Computed values

According to PBE+D3(BJ), Zn2PBr (P3m1, trigonal) has a bulk modulus of 37 GPa.
At the PBEsol level, CoTiO3 (R-3) shows a lattice constant a of 4.996 Å, a lattice constant c of 13.82 Å, a density of 5.161 g/cm³, a mean distance to the nearest neighbour of 1.908 Å and a mean distance from Ti to its 6 nearest neighbours of 1.981 Å. Experimentally, it has a = 5.066, c = 13.918 Å (ilmenite type, 298 K, X-ray diffraction) and a density of 5 g/cm³ (rhombohedral, 298 K).
According to r2SCAN, K3NaAg8S6 (Cm) has a hole mass (harmonic mean over directions) of 0.290 m_e and an energy of mixing from K2Ag4S3 and Na2Ag4S3 in the C2/m structure of 7.533 meV/atom.
At the PBE level, BaZnPF(100) surface (P4/nmm, tetragonal) (8.3 Å film) shows a mean distance to the nearest neighbour of 2.485 Å, a distance between the film's outermost nuclei of 6.640 Å and a shortest distance between two atoms of 2.348 Å.
According to MACE-MPA-0 (machine-learned potential), Cs2Pb2Sn2O7 (P-3, trigonal) has an energy of formation of -1.58 eV/atom.
At the PBE level, Cs2NaAlH6 (Fm-3m, cubic) shows a calculated band gap of 2.30 eV.
According to PBEsol, FeB-type ZrSi(001) surface (10.6 Å film) has a work function of 3.93 eV.
At the PET-MAD-S 1.6 (machine-learned potential) level, PdSe(11-20) surface (P63/mmc, hexagonal) (3.8 Å film) shows a surface energy of 0.48 J/m2.
At the HSE06 level, an ultrathin sheet of In2TeSe (R3m, rhombohedral) (3 layers) shows a calculated smallest direct gap of 1.169 eV.
According to vdW-DF-C09, zinc-blende GaAs(110) surface (F-43m, cubic) (16.1 Å film) has an ionization energy of 4.87 eV. As measured, the (110) surface of GaAs (F-43m) has an ionisation energy of 5.47 eV ((110) face).
According to PBE+D3(BJ), an ultrathin sheet of TiSnS4 (P2/m, monoclinic) (2 layers) has a cleavage energy of 0.42 J/m2.
According to PBE, Zr2GaBi (Amm2, orthorhombic) has a density of states within about 0.2 eV of the Fermi level of 0.364 states/eV per atom and a mean Fermi velocity of 3.631 10⁵ m/s.
At the PBEsol level, the (010) surface of delta-CsPbI3 (Pnma) (7.1 Å film) shows a calculated smallest direct gap of 2.503 eV.
According to LDA, the (11-20) surface of VBC (P-6m2) (4.1 Å film) has a mean distance to the nearest neighbour of 1.783 Å, a distance between the film's outermost nuclei of 2.841 Å and a shortest distance between two atoms of 1.540 Å.
At the PET-OMAD-S+D3(BJ) (machine-learned potential) level, Bi2Sb6SeSTe10 (Pm, monoclinic) shows a volume of 29.0 Å³/atom.
According to PBE, Fe2Co5(100) surface (C2/m, monoclinic) (3.9 Å film) has a density of states within about 0.2 eV of the Fermi level of 1.484 states/eV per atom, a spin polarisation near the Fermi level of -74.20 % and a largest spin moment on one atom of 2.831 μB.
At the EAM (force field) level, body-centered cubic V(110) surface (10.6 Å film) shows a surface energy of 2.12 J/m2. When V (bcc, Im-3m) is measured, the mean surface energy is 2.5 J/m².
At the MACE-MPA-0 (machine-learned potential) level, GeSiN2O (P21) shows a volume of 13.2 Å³/atom.
At the GFN1-xTB (tight binding) level, In2PAs (Pmn21, orthorhombic) shows a volume of 27.2 Å³/atom.
According to PBEsol, CdSnAs2(11-20) surface (R-3m, rhombohedral) (4.0 Å film) has an ionization energy of 5.08 eV.
At the MACE-MPA-0 (machine-learned potential) level, NaS2 (I-42d, tetragonal) shows a volume of 23.8 Å³/atom. In the lab, NaS2 (I-42d) shows a volume of 22.62 Å³/atom (diffraction).
According to SevenNet-l3i5 (machine-learned potential), C11b Hf2Cu(110) surface (11.0 Å film) has a surface energy of 1.41 J/m2.
At the r2SCAN level, GaAl5Sb5As (Pmm2) shows a volume of 28.2 Å³/atom.
According to PW91, NiCu2(010) surface (Immm, orthorhombic) (8.8 Å film) has a calculated band gap of 0.00 eV.
According to PBE, LuSi2TaO8 (I-4m2) has a lattice constant a of 6.629 Å, a lattice constant c of 5.961 Å, a density of 6.847 g/cm³, a mean distance to the nearest neighbour of 1.719 Å and a mean distance from Ta to its 8 nearest neighbours of 2.136 Å.
According to PBEsol, CoCuAl2(110) surface (P4/mmm, tetragonal) (6.1 Å film) has a surface energy of 1.78 J/m2.
At the LDA level, B2NAs(010) surface (C2/m, monoclinic) (5.3 Å film) shows an electron affinity of 5.19 eV.
At the r2SCAN level, the (100) surface of TiTaSiGe (Pmmn) (3.6 Å film) shows a work function of 4.03 eV.
According to PBEsol, Ge2BiSb3Te2Se6 (Cm, monoclinic) has a volume of 28.1 Å³/atom.
At the PBE+U level, CsRbCu2Hf2N4 (I-42m, tetragonal) shows a mean electron mass of 0.33 m_e.
At the PET-OMAD-S (machine-learned potential) level, khatyrkite (Al2Cu) shows a volume of 14.5 Å³/atom. When it is measured, the volume is 14.96 Å³/atom (diffraction).
According to LDA, an ultrathin sheet of 3R-MoS2 (R3m, rhombohedral) (3 layers) (remark: doubtful) has an ionization energy of 5.38 eV. Measurements on MoS2 (2H monolayer, P63/mmc) find an ionisation energy of 6.02 eV (monolayer, UPS).